First-principles data

## rutile germanium dioxide [P4_2/mnm]
hybrid DFT (HSE06) results
calculated Eg: 3.06 eV
experiment: band gap 4.68 eV (rutile, 10 K, optical absorption)

## rhombohedral PtTe (10-11) [R-3m], 6.8 Å film
DFT (PBEsol) results
calculated Eg: 0.00 eV
experiment: bulk PtTe (R-3m): band gap 0 eV (a metal, no gap)

## rhombohedral tungsten disulfide, freestanding sheet, 4 layers
r2SCAN+rVV10 results
calculated Eg: 1.26 eV
experiment: WS2 (R3m): optical gap 2.12 eV (nanostructure, 1 layer, 12 K, reflection contrast)

## trigonal Sn3Ge (11-20) [P3m1], 6.8 Å film, hydrogen-capped
DFT (r2SCAN) results
calculated Eg: 1.70 eV

## orthorhombic tantalum pentoxide (Ta2O5) [Pmmn], (010) surface, 19.7 Å film
HSE06@PBE results
calculated Eg: 2.90 eV
experiment: bulk Ta2O5 (phase not stated): band gap 4.0 eV (approximate)

## orthorhombic GaBSbP [I2_12_12_1]
GLLB-SC results
calculated Eg: 0.29 eV

## Ti2HfCN2 [P-3m1], (10-10) surface, 8.0 Å film
DFT (PBEsol) results
calculated Eg: 0.00 eV

## rhombohedral aluminum phosphide (AlP) [R-3m], (0001) surface, 13.2 Å film
DFT (PBE) results
calculated Eg: 0.00 eV
experiment: bulk AlP (F-43m): band gap 2.45 eV (300 K, indirect absorption edge)

## Al5Ga3Te3Se3S2 [Pm]
HSE06@PBE results
calculated Eg: 1.60 eV

## InGaSe2 [P-3m1]
HSE06@PBE results
calculated Eg: 1.08 eV

## tetragonal Bi2OS2 [P4/nmm], freestanding sheet, 1 layer
HSE06@PBE results
calculated Eg: 1.23 eV
experiment: bulk Bi2OS2 (tetragonal layered, CeOBiS2 type, P4/nmm): band gap 0.99 eV (powder, diffuse reflectance)

## 2H-silver cobalt oxide (11-20) [P6_3/mmc], 7.2 Å film
HSEsol results
calculated Eg: 1.89 eV